| compound | space group | system | functional | remark | result | measured |
|---|---|---|---|---|---|---|
| V₂Mo₂Se₃Te₅ | Cm, no. 8 | under 8 GPa pressure | rev-vdW-DF2 | - | atomic volume 20.4 Å3/atom | - |
| HfPd₂In | P4/mmm, no. 123 | - | v2-sregTM | - | mean density of states in a window of roughly ±0.2 eV centred on EF 0.490 states/eV per atom; mean Fermi velocity ⟨vF⟩ 4.314 10⁵ m/s | - |
| VPd₄Au₃ | Fmmm, no. 69 | ε_biax = -1% in the (001) plane | r2SCAN meta-GGA | - | unit-cell parameter a 5.630 Å; cell length b 5.636 Å; unit-cell edge length c 15.83 Å; density ρ 14.11 g/cm^3; avg. NN distance rNN 2.761 Å; distance from vanadium to the closest atom in its first coordination shell 2.743 Å | - |
| WIr₄ | I4/m, no. 87 | - | SevenNet-l3i5 (machine-learned potential) | - | atomic volume 14.8 Å3/atom | - |
| Co₆NiGe₄ | P3m1, no. 156 | - | SevenNet-0 (machine-learned potential) | - | elastic constant C11 216.9 GPa; elastic constant C12 180.0 GPa; elastic constant C13 84.87 GPa; elastic constant C33 33.50 GPa; elastic constant C44 17.31 GPa | - |
| HgSe | P3221 | +2.4% uniaxial strain along [1-100], other dimensions held | r2SCAN meta-GGA | - | E_strained − E_unstrained 1.131 meV atom⁻¹; σ (uniaxial, tension positive) 0.571 GPa | - |
| InGa₂Al₄P₇ | Imm2, no. 44 | - | r2SCAN meta-GGA | - | enthalpy of formation -0.62 eV atom⁻¹ | - |
| AuCuIn2Bi4 | P3m1 | - | PET-MAD-S 1.6 (machine-learned potential) | - | elastic constant C44 17.48 GPa; Poisson's ratio (Hill) 0.387; longitudinal sound speed in the polycrystalline material 2.802 km s⁻¹; transverse sound velocity vt of the polycrystalline aggregate 1.204 km s⁻¹; Debye temperature (elastic) 134.4 K | - |
| GeSe₂ | P3̄m1, no. 164 | - | rev-vdW-DF2 | - | mean density of states in a window of roughly ±0.2 eV centred on EF 0.384 states/eV per atom; mean Fermi velocity ⟨vF⟩ 3.060 10⁵ m/s; Hill-averaged shear modulus GH 15.98 GPa; Young's modulus (Voigt–Reuss–Hill average) 41.45 GPa; total energy with respect to the P41212 structure 36.66 meV atom⁻¹; Poisson's ratio (Hill) 0.297 | GeSe2 (amorphous): shear modulus 10 GPa, Young's modulus 27.5 GPa |
| Y₂S₂Se | Immm, no. 71 | lattice parameters set to Bi₂S₂Se values | TASK | doubtful | hole effective mass (harmonic mean over directions) 0.869 m_0 | - |
| FeNb₂TeS₅ | Cm, no. 8 | - | PBEsol+DMFT | - | largest long-lived d-shell local moment in the paramagnetic state 2.152 Bohr magnetons; maximum instantaneous local moment of a d shell 2.433 Bohr magnetons | - |
| Cu4Hg2SiGeS4Se4 | P1 | -0.8% biaxial strain in the (010) plane | HSE06 hybrid DFT | - | theoretical Eg 1.12 eV | - |
| C₄H₁₀Se | P1, no. 1 | - | rVV10 | - | theoretical Eg^dir 3.327 eV | - |
| MoCo₂ | I4₁/amd, no. 141 | - | SOGGA | - | theoretical Eg 0.00 eV | - |
| PbZnSnS₃ | P3m1, no. 156 | - | DFT (PBEsol) | - | enthalpy of formation -0.47 eV atom⁻¹ | - |
| Ag₉Cu | P4/m, no. 83 | - | EAM (force field) | - | bulk modulus B 111 GPa | - |
| Sb₂Te₃ | R3̄c, no. 167 | -1% [11̄00] uniaxial strain | DFT (PBEsol) | - | atomic volume 35.0 Å3/atom | unstrained Sb2Te3 (R-3m): volume 31.97 Å³/atom (302 K, diffraction) |
| nickeline (NiAs) | P63/mmc | +1.5% biaxial strain in the (0001) plane | DFT (PBEsol) | - | minimum optical phonon frequency ω_min at the Γ point (imaginary modes negative) 104.3 cm⁻¹ | - |
| Fe₄Ga₃Ge | P4/mmm, no. 123 | - | AM05 | - | total magnetic moment per atom 0.18 μB/atom | - |
| Mo₃Fe₂ | P4/mmm, no. 123 | - | SevenNet-l3i5 (machine-learned potential) | - | bulk modulus B 204 GPa | - |
| CaWO₄ | P2/c, no. 13 | - | PET-MAD-S 1.6 (machine-learned potential) | - | atomic volume 12.6 Å3/atom | CaWO4 (I41/a): volume 13.03 Å³/atom (diffraction) |
| MnPt₁₄Sn | P4/mmm, no. 123 | - | r2SCAN meta-GGA | doubtful: the k-mesh, or the interpolation on it, may be too coarse | unit-cell parameter a 5.569 Å; unit-cell edge length c 7.981 Å | - |
| Nb2W7 | P-3m1 | - | optPBE-vdW | - | theoretical Eg 0.00 eV | - |
| Y₃GaO₆ | Cmc2₁, no. 36 | under 5 GPa pressure | r2SCAN meta-GGA | - | strong optical absorption onset E_onset at 10 μm⁻¹ 5.433 eV; reflectance at 589 nm 11.10 %; real part of the complex refractive index at 589 nm 1.999; imaginary part of the refractive index at 589 nm 0.000; real part of the complex refractive index at 193 nm 2.522; imaginary part of the refractive index at 193 nm 0.531 | - |
| NiPt3O8 | P-3m1 | +2.25% biaxial strain in the (0001) plane | r2SCAN+rVV10 | - | unit-cell parameter a 6.233 Å; unit-cell edge length c 3.989 Å; density ρ 9.553 g/cm^3; avg. NN distance rNN 1.977 Å; distance from nickel to the closest atom in its first coordination shell 1.940 Å; maximum distance from Ni to its first-shell neighbors 1.940 Å | - |
| CaMg₆Lu | P6̄m2, no. 187 | - | MACE-MPA-0 (machine-learned potential) | - | atomic volume 25.4 Å3/atom | - |
| PtWSe₄ | C2/m, no. 12 | - | rVV10 | - | density ρ 8.214 g/cm^3; avg. NN distance rNN 2.576 Å; unit-cell parameter a 12.10 Å; cell length b 3.597 Å; unit-cell edge length c 6.574 Å; lattice angle β of the conventional cell 101.0 ° | - |
| HfSiO₄ | I4₁/amd, no. 141 | ε_biax = -0.5% in the (001) plane | HSE06 hybrid DFT | - | unit-cell parameter a 6.527 Å; unit-cell edge length c 5.965 Å; density ρ 7.072 g/cm^3; avg. NN distance rNN 1.699 Å; distance from hafnium to the closest atom in its first coordination shell 2.097 Å; maximum distance from Hf to its first-shell neighbors 2.254 Å | unstrained HfSiO4 (hafnon, I41/amd): a = 6.57, c = 5.96 Å; unstrained HfSiO4 (tetragonal, I41/amd): density 7 g/cm³ (298 K) |
| Mg₃Pd₄In₂ | P3̄m1, no. 164 | - | r2SCAN meta-GGA | - | mean density of states in a window of roughly ±0.2 eV centred on EF 0.333 states/eV per atom | - |
| Pb₄H₆Cl₁₀Si₄ | P1̄, no. 2 | - | r2SCAN+D3(BJ) | - | atomic volume 25.7 Å3/atom | - |
| Bi₂O₃ | P31c, no. 159 | - | DSH | - | theoretical Eg^dir 2.723 eV | Bi2O3 (β, tetragonal, P-421c): band gap 2.58 eV |
| ErMoN₂ | R3̄m, no. 166 | - | r2SCAN meta-GGA | not the ground state; doubtful: the cell isn't fully relaxed | theoretical Eg 0.00 eV | - |